DFT results

| crystal | space group | case | method | remark | result | experiment |
|---|---|---|---|---|---|---|
| lead tin iodide PbSnI6 | R3, rhombohedral | -1.6% strain applied along the [11-20] axis | r2SCAN+D3(BJ) | - | length of lattice vector a 7.635 Å; length of lattice vector c 20.21 Å; ρ_calc 5.369 g/cm3; ⟨d_NN⟩ 2.929 Å; shortest bond length from I to its first coordination sphere 2.884 Å; maximum distance from I to its first-shell neighbors 3.243 Å | - |
| titanium zirconium molybdenum silicide Ti2ZrMoSi4 | Pm, monoclinic | +3.6% [100] uniaxial strain, lateral dimensions fixed | DFT-LDA | - | near-Fermi-level density of states (DOS, window half-width ≈ 0.2 eV) 0.530 states/eV per atom; E_strain 18.64 meV per atom; axial stress under uniaxial loading (tensile positive) 10.69 GPa | - |
| cadmium pyroantimonate (Cd2Sb2O7) | C2/m, monoclinic | - | HSE06 hybrid DFT | - | calculated energy gap 2.4 eV | - |
| fcc gold | - | - | DFT (PBE) | - | volume per atom 18 Å³/atom | volume = 16.88 Å³/atom (293 K, diffraction) |
| magnesium platinum manganese oxide MgPtMnO4 | Imma, orthorhombic | (110)-layered antiferromagnetic order | DFT (PBEsol) | - | volume per atom 11 Å³/atom | - |
| silver(I) chloride (AgCl) | F-43m, cubic | - | rev-vdW-DF2 | - | volume per atom 27 Å³/atom | AgCl (Fm-3m): volume = 21.33 Å³/atom (diffraction) |
| Cd3Zn5S5Se3 | Cm, monoclinic | - | SevenNet-0 (machine-learned potential) | - | wavenumber of the lowest-lying optical phonon at the Brillouin zone centre (negative if imaginary) 35.83 cm⁻¹ | - |
| barium calcium iron hydride BaCaFeH6 | F-43m, cubic | - | SevenNet-0 (machine-learned potential) | - | wavenumber of the lowest-lying optical phonon at the Brillouin zone centre (negative if imaginary) -78.20 cm⁻¹ | - |
| Mg5In2 intermetallic | C2/m, monoclinic | (100) in-plane biaxial strain of +2% | DFT (PBEsol) | - | near-Fermi-level density of states (DOS, window half-width ≈ 0.4 eV) 0.368 states/eV per atom; average in-plane stress (σ_xx + σ_yy)/2 (tensile > 0) 1.325 GPa | - |
| lead gallium vanadium oxide Pb2GaVO6 | P4/mmm, tetragonal | 8 GPa | DFT (PBE) | - | length of lattice vector a 3.856 Å; length of lattice vector c 7.759 Å; ρ_calc 9.085 g/cm3; ⟨d_NN⟩ 2.041 Å; shortest bond length from Pb to its first coordination sphere 2.645 Å; maximum distance from Pb to its first-shell neighbors 2.827 Å | - |
| thallium lead bromide TlPbBr3 | Pm-3m, cubic | - | revPBE+D3(BJ) | - | elastic tensor component C44 3.21 GPa; ν_H 0.332 | - |
| In2AlN3 | P3m1 | - | DFT (PBEsol) | - | elastic tensor component C33 311.5 GPa; elastic tensor component C44 52.73 GPa; ν_H 0.315; empirically predicted hardness H_V 9.687 GPa; longitudinal wave speed c_L in a polycrystal 6.285 km s⁻¹; v_t (polycrystal) 3.269 km s⁻¹ | - |
| Sn6CO | P312, trigonal | - | MACE-MPA-0 (machine-learned potential) | doubtful: it relaxed to a cell whose proportions differ from the given one's by over 8% | heat of formation 0.2 eV per atom | - |
| hafnium titanium nitride HfTiN2 | P4/mmm, tetragonal | (001) in-plane biaxial strain of +2% | DFT (PBE) | doubtful | E_strain 14.29 meV per atom | - |
| SiGe5P8 | Pm, monoclinic | - | DFT (PBEsol) | doubtful: it includes the strain energy of another functional's geometry | heat of formation 0.2 eV per atom | - |
| AlB5N3P3 | Cm | - | PET-OMAD-S+D3(BJ) (machine-learned potential) | - | bulk modulus K 113 GPa | - |